{"compound": "Bi₃SbS₃Te₃", "space_group": "Cm", "method": "DFT-PBEsol", "atomic volume [Å3/atom]": 29.6}
{"compound": "D022-TiGa3", "space_group": "I4/mmm", "method": "PET-OMat-S (machine-learned potential)", "atomic volume [Å3/atom]": 15.9, "experimental value": "volume = 15.67 Å³/atom (diffraction)"}
{"compound": "Ti₄Pt₄Sn₃Pb", "space_group": "P4̄3m", "method": "DFT-PBEsol", "atomic volume [Å3/atom]": 19.7}
{"compound": "Ta₄Cr₃WN₈", "space_group": "P6̄m2", "method": "PET-OMat-S (machine-learned potential)", "atomic volume [Å3/atom]": 10.0}
{"compound": "B1 ZrN", "method": "DFT-PBE", "atomic volume [Å3/atom]": 12.1, "experimental value": "volume = 11.99 Å³/atom (diffraction)"}
{"compound": "Pt₃Si₂", "space_group": "Cmcm", "method": "DFT-PBEsol", "atomic volume [Å3/atom]": 14.9}
{"compound": "RuFeCoSi", "space_group": "F-43m", "method": "DFT (LDA)", "atomic volume [Å3/atom]": 11.4}
{"compound": "AgLiS", "space_group": "Cmcm", "method": "PET-MAD-S 1.6 (machine-learned potential)", "remark": "doubtful: it relaxed to a cell whose proportions differ from the given one's by over 8%", "atomic volume [Å3/atom]": 19.1}
{"compound": "α-quartz SiO2", "space_group": "P3221", "method": "DFT-PBEsol", "atomic volume [Å3/atom]": 12.8, "experimental value": "volume = 12.55 Å³/atom (diffraction)"}
{"compound": "WSSe", "space_group": "Cm", "method": "MACE-MPA-0+D3(BJ) (machine-learned potential)", "atomic volume [Å3/atom]": 19.1}
{"compound": "Fe₆AlInC₂", "space_group": "Fm3̄m", "method": "SevenNet-l3i5 (machine-learned potential)", "atomic volume [Å3/atom]": 11.0}
{"compound": "InGaSe₂", "space_group": "R3m", "method": "PBE+D3(BJ)", "atomic volume [Å3/atom]": 26.8}
{"compound": "CsCd₄As₃", "space_group": "R3̄m", "method": "DFT-PBEsol", "atomic volume [Å3/atom]": 27.3, "experimental value": "CsCd4As3 (P4/mmm): volume = 27.29 Å³/atom (200 K, diffraction)"}
{"compound": "SiGe", "space_group": "Iba2", "method": "DFT-PBEsol", "atomic volume [Å3/atom]": 19.4}
{"compound": "InGa3AlP2As3", "space_group": "Cm", "method": "PET-OMAD-S (machine-learned potential)", "atomic volume [Å3/atom]": 22.7}
{"compound": "MnCo", "space_group": "P6̄m2", "method": "WC", "atomic volume [Å3/atom]": 10.1}
{"compound": "Pt2STe3", "space_group": "P3m1", "method": "DFT (LDA)", "atomic volume [Å3/atom]": 22.0}
{"compound": "Cd₂TeS", "space_group": "P4̄m2", "method": "RPBE", "atomic volume [Å3/atom]": 32.3}
{"compound": "TiGeO4", "space_group": "Cmmm", "method": "DFT-PBEsol", "atomic volume [Å3/atom]": 9.9}
{"compound": "B1 NaI", "method": "DFT-PBEsol", "atomic volume [Å3/atom]": 32.8, "experimental value": "volume = 33.90 Å³/atom (diffraction)"}
{"compound": "Li4Br3Cl", "space_group": "Pm-3m", "method": "PET-MAD-S 1.6 (machine-learned potential)", "atomic volume [Å3/atom]": 19.5}
{"compound": "SiC₃", "space_group": "P4̄m2", "method": "PET-MAD-S 1.6 (machine-learned potential)", "atomic volume [Å3/atom]": 8.0}
{"compound": "CsRb₃Se₆", "space_group": "Cm", "method": "DFT-PBE", "atomic volume [Å3/atom]": 36.6}
{"compound": "InAlN₂", "space_group": "Pna2₁", "method": "PET-MAD-S 1.6 (machine-learned potential)", "atomic volume [Å3/atom]": 12.7}
{"compound": "Sr₃ZrTi₂O₉", "space_group": "P3̄m1", "method": "MACE-MPA-0+D3(BJ) (machine-learned potential)", "atomic volume [Å3/atom]": 12.8}
{"compound": "MoAl₁₂", "space_group": "Im3̄", "method": "MACE-MPA-0 (machine-learned potential)", "atomic volume [Å3/atom]": 16.4}
{"compound": "InGa₂AlO₆", "space_group": "R3", "method": "PBE+D3", "atomic volume [Å3/atom]": 10.4}
{"compound": "CoNi6", "space_group": "C2/m", "method": "DFT-PBEsol", "atomic volume [Å3/atom]": 10.4}
{"compound": "TaNbN₂Br₂", "space_group": "P3m1", "method": "DFT (LDA)", "atomic volume [Å3/atom]": 16.6}
{"compound": "AgGaBr₄", "space_group": "Cmcm", "method": "PBE+D3(BJ)", "atomic volume [Å3/atom]": 33.2}
{"compound": "BP", "space_group": "P63/mmc", "method": "vdW-DF-cx", "atomic volume [Å3/atom]": 15.9, "experimental value": "BP (F-43m): volume = 11.68 Å³/atom (diffraction)"}
{"compound": "hexagonal diamond Si", "method": "PET-OMAD-S (machine-learned potential)", "atomic volume [Å3/atom]": 20.0, "experimental value": "Si (Fd-3m): volume = 20.02 Å³/atom (300 K, diffraction)"}